{"formula": "lithium niobite (LiNbO₂)", "case": "Ru dopant on a Li site (Ru_Li), 1 in 8", "xc": "HSE", "remark": "doubtful", "computed widest gap in the density of states around EF [eV]": 1.167}
{"formula": "ZrS3", "sg": "P21/m", "case": "In substituting for Zr, 1 in 8", "expt.": "undoped ZrS3 (P21/m): band gap 2.0 eV (roughly, at an unstated temperature)", "xc": "M05", "computed widest gap in the density of states around EF [eV]": 1.269, "M_tot per cell [μ_B]": 1, "maximum atom-resolved spin moment [μ_B]": 0.162}
{"formula": "SnSb₄Se₇", "sg": "P-3m1, trigonal", "xc": "HSE", "computed widest gap in the density of states around EF [eV]": 0.305, "computed occupied-unoccupied gap [eV]": 0.305}
{"formula": "Li2TiTeO6", "sg": "R3", "case": "Zn substituting for Li (3-fold site), 1 in 8", "expt.": "undoped Li2TiTeO6 (Pnn2): band gap 3.67 eV", "xc": "r2SCAN+SOC", "computed widest gap in the density of states around EF [eV]": 2.827, "computed occupied-unoccupied gap [eV]": 0.000}
{"formula": "scandium sesquiselenide", "sg": "C2/c, monoclinic", "case": "Y dopant on a Sc site (Y_Sc) (site 1 of 2), 1 in 12", "expt.": "undoped Sc2Se3 (Fddd): band gap 2.13 eV", "xc": "GGA-PBEsol", "computed widest gap in the density of states around EF [eV]": 0.442, "computed occupied-unoccupied gap [eV]": 0.442}
{"formula": "CaSnN₂", "sg": "I-42d, tetragonal", "case": "C dopant on a N site (C_N), 1 in 16", "expt.": "undoped CaSnN2 (R-3m): band gap 2.3 eV (UV-vis diffuse reflectance)", "xc": "GGA-PBEsol", "remark": "doubtful", "computed widest gap in the density of states around EF [eV]": 0.706}
{"formula": "lanthanum yttriate", "sg": "P-6m2, hexagonal", "case": "As dopant on an O site (As_O), 1 in 18", "xc": "r2SCAN-L", "computed widest gap in the density of states around EF [eV]": 0.767, "computed occupied-unoccupied gap [eV]": 0.767}
{"formula": "PbTi₂SnO₆", "sg": "Amm2, orthorhombic", "xc": "vdW-DF2", "computed widest gap in the density of states around EF [eV]": 1.512, "computed occupied-unoccupied gap [eV]": 1.512}
{"formula": "nickelous oxide", "sg": "R-3m, rhombohedral", "expt.": "band gap 3.5 eV (4 K, optical reflectivity), ordered moment 2 μB (rhombohedral, for Ni, neutron diffraction)", "xc": "HSE06+SOC", "computed widest gap in the density of states around EF [eV]": 4.862, "computed occupied-unoccupied gap [eV]": 4.862, "maximum atom-resolved spin moment [μ_B]": 1.602, "largest single-atom μ_orb (magnitude) [μ_B]": 0.159}
{"formula": "lutetium vanadate", "sg": "Cmcm, orthorhombic", "case": "Ti dopant on a vanadium site (Ti_V), 1 in 6", "expt.": "undoped LuVO4 (I41/amd): band gap 3.76 eV (optical absorption)", "xc": "HSE", "remark": "doubtful: the run may have ended in a false, metastable or unconverged electronic or spin state", "computed widest gap in the density of states around EF [eV]": 3.928, "computed occupied-unoccupied gap [eV]": 0.402, "maximum atom-resolved spin moment [μ_B]": 0.367}
{"formula": "tetragonal perovskite strontium hafnium oxide", "case": "Ir dopant on a Hf site (Ir_Hf), 1 in 8", "expt.": "undoped SrHfO3 (cubic perovskite, Pm-3m): band gap 6.1 eV", "xc": "HSE", "computed widest gap in the density of states around EF [eV]": 2.157, "computed occupied-unoccupied gap [eV]": 1.637, "M_tot per cell [μ_B]": 1, "maximum atom-resolved spin moment [μ_B]": 0.585}
{"formula": "CoFCl", "case": "neutral Cl vacancy in a sheet, 36-atom cell", "xc": "HISS", "computed widest gap in the density of states around EF [eV]": 0.903, "computed occupied-unoccupied gap [eV]": 0.831, "M_tot per cell [μ_B]": 35, "maximum atom-resolved spin moment [μ_B]": 2.683}
{"formula": "hexagonal WSi2", "sg": "P6222", "case": "Al substituting for Si, 1 in 18", "expt.": "WSi2 (hexagonal, P6222): band gap 0.4 eV (film, resistivity vs temperature)", "xc": "HSE", "computed widest gap in the density of states around EF [eV]": 0.243, "computed occupied-unoccupied gap [eV]": 0.000}
{"formula": "triclinic CaGe₂O₅", "case": "In dopant on a Ge site (In_Ge) (site 1 of 3), 1 in 8", "xc": "LDA", "computed widest gap in the density of states around EF [eV]": 2.625, "computed occupied-unoccupied gap [eV]": 0.000}
{"formula": "Cu2InAlTe4", "sg": "I-42m", "case": "Ag substituting for Cu, 10% Ag", "xc": "HSE", "computed widest gap in the density of states around EF [eV]": 1.139, "computed occupied-unoccupied gap [eV]": 1.139}
{"formula": "Rb2PtH6", "sg": "Fm-3m", "case": "Cs substituting for Rb, 1 in 16", "xc": "DSH", "computed widest gap in the density of states around EF [eV]": 6.679, "computed occupied-unoccupied gap [eV]": 6.679}
{"formula": "1T-HfS2", "sg": "P-3m1", "case": "Mn substituting for Hf, 1 in 9", "expt.": "undoped HfS2 (P-3m1): band gap 1.96 eV (indirect)", "xc": "CAM-B3LYP", "computed widest gap in the density of states around EF [eV]": 3.608, "computed occupied-unoccupied gap [eV]": 3.608, "M_tot per cell [μ_B]": 3, "maximum atom-resolved spin moment [μ_B]": 3.462}
{"formula": "ordered BeHg₀.₅Zn₁.₅Te₃", "sg": "Cm, monoclinic", "case": "Cl dopant on a Te site (Cl_Te) (site 6 of 6), 1 in 18", "xc": "LDA", "computed widest gap in the density of states around EF [eV]": 0.779, "computed occupied-unoccupied gap [eV]": 0.000}
{"formula": "Cd₆S₅Se", "sg": "C2, monoclinic", "case": "neutral S vacancy (V_S) (site 2 of 3), 36-atom cell", "xc": "SG4", "computed widest gap in the density of states around EF [eV]": 1.507, "computed occupied-unoccupied gap [eV]": 1.507}
{"formula": "CsYIn₂Br₆", "sg": "R3, rhombohedral", "case": "neutral interstitial In (Inᵢ), 30-atom cell", "xc": "HSE", "computed widest gap in the density of states around EF [eV]": 2.652, "computed occupied-unoccupied gap [eV]": 0.068, "M_tot per cell [μ_B]": 1, "maximum atom-resolved spin moment [μ_B]": 0.161}
{"formula": "Cd7ZnSe5Te3", "sg": "Pm", "case": "neutral Te interstitial, 32-atom cell", "xc": "HSE", "computed widest gap in the density of states around EF [eV]": 0.934, "computed occupied-unoccupied gap [eV]": 0.934}
{"formula": "wolframite-type scandium orthoniobate", "sg": "P2/c, monoclinic", "case": "Li dopant on a Nb site (Li_Nb), 1 in 4", "expt.": "ScNbO4 (P2/c): optical gap 4.8 eV (from a fit with excitons, not a Tauc plot, at room temperature, by diffuse reflectance, on a powder)", "xc": "r²SCAN", "remark": "doubtful", "computed widest gap in the density of states around EF [eV]": 2.253}
{"formula": "K₂AgCuTe₂", "sg": "P-6m2, hexagonal", "case": "Sr dopant on a K site (Sr_K), 1 in 8", "xc": "r2SCAN+rVV10", "computed widest gap in the density of states around EF [eV]": 0.864, "computed occupied-unoccupied gap [eV]": 0.000}
{"formula": "chalcopyrite CGSe", "case": "As dopant on a Ga site (As_Ga), 1 in 8", "expt.": "undoped CuGaSe2 (I-42d): band gap 1.68 eV (bulk)", "xc": "HSE", "computed widest gap in the density of states around EF [eV]": 1.121, "computed occupied-unoccupied gap [eV]": 1.121}